DFT results

Mg3VO4 (Pm-3m) was studied in DFT (PBEsol), where its mean atomic volume equals 9.4 Å3/atom. Within r2SCAN meta-GGA, Cs2MnTe2 (cesium manganese telluride) (No. 72) (uniaxial [010] strain of -3%) is found to have a lattice parameter a of 8.105 Å, a lattice constant b of 14.96 Å, a c lattice constant of 7.278 Å, a crystal density of 4.333 g cm⁻³, an average nearest-neighbor distance of 3.196 Å and a shortest Mn–X distance (X in the first shell) of 2.780 Å. Experimentally, Cs2MnTe2 (Ibam) has a = 7.963, b = 15.198, c = 7.139 Å (diffraction, on the paper's own axes). ZnS (P63mc) (started as P63mc (form 1)) was studied in r2SCAN meta-GGA, where its calculated smallest valence-to-conduction band gap at the same k-point equals 2.726 eV. As measured, ZnS (β, F-43m) has a band gap of 3.54 eV (300 K). Within GFN1-xTB (tight binding), TiO2-II (Pbcn) (-1% uniaxial strain along [010]) is found to have a calculated band-gap energy of 2.02 eV. Measurements on TiO2 (Pbcn) find an optical gap of 3.18 eV (nanostructure, roughly, taken as an indirect gap, at an unstated temperature, by EELS and diffuse reflectance, on a nanocrystalline powder). SnSi2C3 (No. 119) (ε_biax = -2.4% in the (001) plane) was studied in HSE06@PBE, where its calculated band-gap energy equals 1.72 eV. Within vdW-DF-cx, rock-salt TaC (Fm-3m) is found to have a calculated band-gap energy of 0.00 eV. Hf3TiO8 (C222) (+2% biaxial strain in the (001) plane) was studied in r²SCAN+rVV10, where its calculated smallest valence-to-conduction band gap at the same k-point equals 3.418 eV. Within GFN1-xTB (tight binding), ordered In0.25Ga0.75N (No. 8) (ε_biax = -0.5% in the (100) plane) is found to have a mean atomic volume of 13.8 Å3/atom. Within r²SCAN+rVV10, GeBiSbSe4 (No. 160) is found to have an effective mass of electrons of 1.00 m0. ordered SnS1.25Se0.75 (No. 160) (uniaxial [1-100] strain of -0.75%) was studied in DFT-LDA, where its mean atomic volume equals 23.5 Å3/atom. Ba2SrTi3O9 (barium strontium titanium oxide) (No. 25) was studied in DFT (PBE), where its mean atomic volume equals 13.0 Å3/atom. Within DFT (PBE), 27R-SiC is found to have a calculated smallest valence-to-conduction band gap at the same k-point of 3.189 eV. In the lab, SiC (cubic, F-43m) shows a smallest direct gap of 6.0 eV (300 K). YNbO4 (P-4m2) (at 4 GPa) was studied in DFT (PBE) (remark: doubtful), where its effective mass of electrons equals 0.63 m0. Within PET-OMAD-S (machine-learned potential), Sc2InAlN4 (P4/mmm) (remark: without LO-TO splitting) is found to have an ω_max(Γ) of 739 cm-1. Within revPBE, Pb6Se5Te (No. 156) is found to have a mh* (harmonic average over directions) of 0.335 m0. Within DFT (PBE), PdCo2NiO4 (palladium cobalt nickel oxide) (No. 10) (ε_biax = -2.25% in the (100) plane) is found to have a strain energy per atom of 12.83 meV atom⁻¹ and an average in-plane stress (tensile positive) of -8.888 GPa. Within PET-OMAD-S (machine-learned potential), WTiO4 (tungsten titanium oxide) (No. 65) (uniaxial [100] strain of +3%) is found to have a mean atomic volume of 10.9 Å3/atom. HfZr2CN2 (P3m1) (-3% biaxial strain in the (11-20) plane) was studied in LAK, where its D(E) averaged from about 0.2 eV below to about 0.2 eV above EF equals 0.257 states/eV per atom. ZnNi2O4 (Fd-3m) (+1% biaxial strain in the (111) plane) was studied in DFT (PBEsol), where its total magnetic moment per atom equals 0.28 μB per atom. Within DFT-LDA, SrPd5 intermetallic (No. 191) is found to have a lattice parameter a of 5.310 Å, a c lattice constant of 4.318 Å, a crystal density of 9.762 g cm⁻³ and an average nearest-neighbor distance of 2.717 Å. As measured, it has a = 5.41, c = 4.42 Å (quoted from Pearson's handbooks) and a density of 9.266 g/cm³ (Cu5Ca type). Within DFT (PBEsol), Y2AlSi2 (yttrium aluminum silicide) (No. 71) (ε_biax = -0.75% in the (001) plane) is found to have a mean atomic volume of 19.6 Å3/atom. In the lab, unstrained Y2AlSi2 (Immm) shows a volume of 20.17 Å³/atom (diffraction). Within r2SCAN meta-GGA, RbNa7Ni2O6 (rubidium sodium nickel oxide) (No. 12) is found to have a highest spin moment of any atom of 1.470 Bohr magnetons. Within PBE0@PBE, ordered Cd0.25Zn0.75Te (No. 156) (ε_biax = -1.2% in the (0001) plane) is found to have a calculated band-gap energy of 2.51 eV. AlB3N3P (No. 25) was studied in PET-OMat-S+D3(BJ) (machine-learned potential), where its mean atomic volume equals 11.6 Å3/atom.